DFT results

Calculations on MoSSe (space group No. 187) with GW (G0W0@PBE) (remark: doubtful) yield a computed band gap of 1.24 eV. Experimentally, MoSSe (P3m1) has a band gap of 1.96 eV (film, 1 layer, 13 K, scanning tunnelling spectroscopy). Calculations on NbWRe (space group Cmme) (2 + 2 superlattice) with DFT (LDA) (remark: doubtful: it includes the strain energy of another functional's geometry) yield a ΔEf of -0.03 eV/atom. With DFT (PBEsol), we obtain for BaSrZnMoO6 (space group F-43m) (1 + 1 superlattice) (remark: doubtful: it includes the strain energy of another functional's geometry) a ΔEf of -2.41 eV/atom. With LAK, we obtain for MoTeSe (space group No. 160) a CBM effective mass of 0.50 mₑ. Calculations on In2GaP2Sb (space group No. 156) with PET-OMat-S (machine-learned potential) yield a ΔEf of -0.14 eV/atom. With DFT (PBE), we obtain for body-centered cubic vanadium a DOS near EF (about ±0.4 eV) of 1.637 states/eV per atom, a ħω_p (directional average) of 8.070 eV and a direction-averaged ρλ of 3.499 10⁻¹⁶ Ω m². In experiments on it, the plasma energy is 4.92 eV (from infrared Drude fit, optical). Calculations on Pb2ZrRuO6 (space group R3m) with DFT (PBEsol) yield a DOS near EF (about ±0.4 eV) of 0.315 states/eV per atom, a DOS spin polarization near EF of -60.41 % and a maximum site-projected spin moment of 1.061 Bohr magnetons. Calculations on Li4Ag2BiSb (space group No. 115) (SL with (m, n) = (3, 3)) with PET-OMAD-S (machine-learned potential) yield a volume per atom of 18.3 Å³/atom. Calculations on CdMg3Se2S2 (space group Pm) (2 + 2 superlattice) with PET-MAD-S 1.6+D3(BJ) (machine-learned potential) yield a ΔEf of -1.39 eV/atom. With MACE-MPA-0+D3(BJ) (machine-learned potential), we obtain for BaSrCuO2Br (space group No. 160) (SL with (m, n) = (1, 1)) a G_VRH of 15.24 GPa, a VRH Young's modulus of 40.97 GPa, a highest phonon frequency at q = 0 for the cell used in the calculation of 632.0 1/cm, a Poisson's ratio (Voigt–Reuss–Hill average) of 0.344, a longitudinal wave velocity of the polycrystalline aggregate of 3.738 km s⁻¹ and a transverse wave speed cT in a polycrystalline solid of 1.823 km s⁻¹. Calculations on ScTlSeS (space group No. 10) (SL with (m, n) = (1, 1)) with DFT (PBEsol) yield a volume per atom of 23.6 Å³/atom. With DFT (PBE), we obtain for TiPtSi (space group F-43m) a computed band gap of 0.87 eV. Calculations on a 2D sheet of ordered In0.5Ga0.5S (2L, parallel orientation, S eclipsing S) with HSE06@PBE (remark: doubtful) yield an ionisation energy of 6.33 eV. Calculations on Li2BaSi (space group Pmmn) with PET-MAD-S 1.6 (machine-learned potential) yield a ΔEf of -0.35 eV/atom. With LDA (VWN), we obtain for a 2D sheet of WSeTe (double layer, interlayer rotation 180°, Te at the W top site) a computed band gap of 0.84 eV. With PBEsol+D3(BJ), we obtain for zinc blende aluminum phosphide (space group No. 216) a mh* (harmonic average over directions) of 0.350 mₑ.